Simulation summary

Formula & Symmetry & System & Theory & Remark & Result & measured \\
\hline
AlCl3 (aluminium trichloride) & C2/m, No. 12 & - & PBE+D3(BJ) & - & average volume per atom 22.4 Å3/atom & volume 22.09 Å³/atom (diffraction) \\
In5P2As2Sb & I-4m2, No. 119 & (100)-oriented surface, slab thickness = 6.5 Å & PBEsol & - & γ_surf 0.59 J/m2 & - \\
AgAl & P-6m2, No. 187 & (11-20)-oriented surface, slab thickness = 5.8 Å & revPBE+D3(BJ) & - & theoretical VBM–CBM gap 0.00 eV & - \\
NbW4 & Fmmm, No. 69 & (010)-oriented surface, slab thickness = 6.7 Å & PBEsol & - & work function 4.88 eV & - \\
fcc platinum & - & (001)-oriented surface, slab thickness = 5.9 Å & PBE & doubtful: it includes the strain energy of another functional's geometry & γ_surf 1.81 J/m2 & Pt (Fm-3m): mean surface energy 2.28 J/m² (polycrystal) \\
orthorhombic germanium(II) sulfide & - & - & GLLB-SC & - & theoretical VBM–CBM gap 2.27 eV & band gap 1.77 eV (B16) \\
Hf3TiC2N2 & R3m, No. 160 & - & PBEsol & - & unit cell dimension a 3.177 Å; lattice parameter c 30.97 Å & - \\
Co2FeSi & Fm-3m, No. 225 & (110)-oriented surface, slab thickness = 4.0 Å & PET-OMat-S (machine-learned potential) & - & γ_surf 1.95 J/m2 & - \\
diamond (carbon) & - & substitutional Si dopant, substitution level 1/32 & SevenNet-l3i5 (machine-learned potential) & - & energy of substitution 4.52 eV & - \\
FeCl3 & - & Hf substituting for Fe in a sheet, 1 in 8 & LAK & doubtful: the moment doesn't fit the electron count, so bands are partly filled on this k-mesh & net magnetic moment of the simulation cell (spin only) 4.918 μ_B; maximum spin magnetic moment on a single atom 4.034 μ_B & - \\
hcp Ru & P63/mmc & neutral Ru vacancy, 36-atom cell, from the pure elements & PBE & - & E_f 2.76 eV & - \\
ordered InSe0.5S0.5 & P-3m1, No. 164 & 2D form, thickness of 3 layers & HSE06@PBE & doubtful & ionization potential (IP) 6.26 eV & - \\
WN & P63mc & (10-10) surface, 7.6 Å film & PBE & - & work function 4.35 eV & WN (phase not stated): work function 5 eV \\
CsRbGa2S4 & C2, No. 5 & (100)-oriented surface, slab thickness = 17.7 Å & SevenNet-0+D3(BJ) (machine-learned potential) & - & γ_surf 0.30 J/m2 & - \\
α-HgI2 & P42/nmc & sheet, 3 layers & HSE06@PBE & - & electron affinity 4.29 eV & - \\
Se & Pbam & - & PBE+D3(BJ) & - & average volume per atom 23.0 Å3/atom & Se (P21/c): volume 30.28 Å³/atom (diffraction) \\